When As2S3Y4 (P-6m2, No. 187) is calculated with DFT (r2SCAN), the stiffness matrix element C44 is 27.34 GPa, the Hill-averaged Poisson ratio is 0.295, the longitudinal sound speed in the polycrystalline material is 5.107 km s⁻¹, the v_t (polycrystal) is 2.754 km s⁻¹ and the Debye temperature from elastic constants is 310.9 K.

When LiMg (P4/mmm) (on the lattice of LiBi) is calculated with LDA (VWN) (remark: doubtful), the Fermi-surface average of v_F is 9.215 10⁵ m/s.

We ran DFT (PBE) on AlBGaN3 (P3m1, No. 156) (pressurized to 1.5 GPa) and found that its m_h* (harmonic average over directions) is 0.676 m_e.

We ran PET-OMAD-S (machine-learned potential) on YCoGa5 (P4/mmm) (+1.5% biaxial strain in the (001) plane) and found that its E_strained − E_unstrained is 4.530 meV atom⁻¹ and its half-trace of the in-plane stress tensor (compression negative) is 2.567 GPa.

When S3SeW2 (P3m1, No. 156) is calculated with DFT (LDA), the calculated direct gap E_g,dir is 1.432 eV.

When Ta3CN2 (Amm2) (-3.6% biaxial strain in the (001) plane, other dimensions held) is calculated with DFT (PBEsol), the electronic density of states near the Fermi level (within about 0.2 eV) is 0.205 states/eV per atom, the E_strained − E_unstrained is 79.51 meV atom⁻¹ and the half-trace of the in-plane stress tensor (compression negative) is -33.14 GPa.

We ran optB86b-vdW on cubic barium zirconate (Pm-3m, No. 221) (initial space group P4mm) (remark: doubtful: it includes the strain energy of another functional's geometry) and found that its structural energy difference relative to the P63/mmc form is -66.80 meV atom⁻¹.

We ran DFT (r2SCAN) on GeNi4Si (P-6m2, No. 187) and found that its cell volume per atom is 11 Å3/atom.

We ran DFT (PBEsol) on LaLuO3 (P3m1) (+1.6% biaxial strain in the (0001) plane) and found that its half-trace of the in-plane stress tensor (compression negative) is 4.182 GPa.

When Ge3Si (R3m, No. 160) (-3% biaxial strain parallel to (10-10), zero out-of-plane strain) is calculated with DFT (PBE), the calculated direct gap E_g,dir is 0.270 eV.

When TiWSi (P-62m) is calculated with DFT (LDA), the electronic density of states near the Fermi level (within about 0.2 eV) is 0.883 states/eV per atom.

We ran DFT (LDA) on AsO6PbSb (P312, No. 149) and found that its cell volume per atom is 13 Å3/atom.

We ran HSE06@PBE on ClCsGeI2 (Pmmm, No. 47) and found that its calculated bandgap energy is 2.6 eV.

When α-MnTe (P63/mmc) (-2% biaxial strain in the (0001) plane) is calculated with PET-OMat-S (machine-learned potential) (remark: doubtful: it relaxed to a cell whose proportions differ from the given one's by over 8%), the cell volume per atom is 23 Å3/atom. Experiment gives unstrained MnTe (P63/mmc) a volume of 25.20 Å³/atom (diffraction).

When Fe3O10P2 (C2/m, No. 12) (-1% uniaxial strain parallel to [100]) is calculated with DFT (PBE), the maximum first-shell bond length around iron is 2.090 Å and the average transverse strain is 0.204 %.

When TaNbO5 (P21/m) (+2.4% uniaxial strain along [010], other dimensions held) is calculated with DFT (PBE) (remark: doubtful), the electron effective mass is 0.42 m_e.

We ran DFT (r2SCAN) on nickel monosilicide (Pmmn, No. 59) (-4.5% uniaxial strain parallel to [001]) (remark: without LO-TO splitting) and found that its highest optical phonon frequency at Γ is 503 cm^-1. Experimentally, NiSi (Pnma) has a highest zone-centre phonon of 398 cm⁻¹ (film, Raman scattering at room temperature).

We ran SevenNet-l3i5 (machine-learned potential) on TiGe2O6 (C2) (-3% biaxial strain in the (010) plane) and found that its E_strained − E_unstrained is 5.137 meV atom⁻¹ and its half-trace of the in-plane stress tensor (compression negative) is -1.691 GPa.

We ran PET-OMat-S (machine-learned potential) on AsGaNSb (P3m1, No. 156) and found that its formation energy from the elements is 0.3 eV/atom.

When hawleyite (cadmium sulfide) (under biaxial strain of +1.5% in the (110) plane) is calculated with DFT (PBE), the calculated direct gap E_g,dir is 1.014 eV. In the lab, unstrained CdS (sphalerite, F-43m) shows a band gap of 2.4 eV.

We ran DFT (PBE) on Hg2Pb2SSe3 (Pm, No. 6) and found that its average Hg-site bond length (6 nearest neighbors) is 3.152 Å.

We ran rev-vdW-DF2 on SiC3 (P-4m2) and found that its formation energy from the elements is 0.4 eV/atom.

When lead sulfide (Cmcm, No. 63) is calculated with vdW-DF2, the cell volume per atom is 30 Å3/atom. When PbS (Fm-3m) is measured, the volume is 25.98 Å³/atom (200 K, diffraction).

When Au4Cr (I4/m, No. 87) (spin polarisation off) is calculated with DFT (PBEsol) (remark: doubtful: it includes the strain energy of another functional's geometry), the total energy with respect to the ferromagnetically initialized calculation is 1257 meV per Cr atom.